Simulation summary

r²SCAN predicts that cubic BP (-4.5% strain along the [111] axis, no transverse cell relaxation) has a theoretical E_g of 0.87 eV. In experiments on unstrained BP (F-43m), the band gap is 2.0 eV (300 K).
DFT-LDA predicts that NiRuSi4 [#166] (pressure: 2 GPa) has a theoretical E_g of 0.00 eV.